tetragonal hafnium cobalt nickel silicide (HfCoNiSi2) in I-4m2, (100) facet, 7.4 Å thick film by DFT (PBEsol) => WF 4.51 eV
wurtzite InN, (11-20) facet, 7.2 Å thick film by DFT (PBE) => E_vac − E_CBM 4.82 eV [measured: InN (P63mc): electron affinity 5.8 eV (approximate)]
W4SeS7, neutral S vacancy (site 2 of 3) in a sheet, 36-atom cell, from the pure elements by r2SCAN meta-GGA => formation enthalpy 3.15 eV
tetragonal LiBGeO4 in I-4 by SevenNet-0+D3(BJ) (machine-learned potential) => V/N 10.1 Å³ per atom [measured: volume 9.99 Å³/atom (diffraction)]
wolframite InTaO4, (010) facet, 17.4 Å thick film by DFT (PBEsol) => surface energy per unit area 0.87 J m-2
alpha-PbO in P4/nmm by rev-vdW-DF2 => V/N 20.5 Å³ per atom [measured: volume 19.63 Å³/atom (78 K, diffraction)]
monoclinic gallium aluminum oxide (GaAlO3) in Cm, N_{O} (next to 3 Ga), N doping level: 8.33% by DFT (PBEsol) => net spin magnetic moment per cell 0.999 μB, highest spin moment of any atom 0.547 μB
wurtzite SiC, (10-10) facet, 10.7 Å slab, dangling bonds saturated with H by DFT (PBE) => VBM depth below vacuum 4.95 eV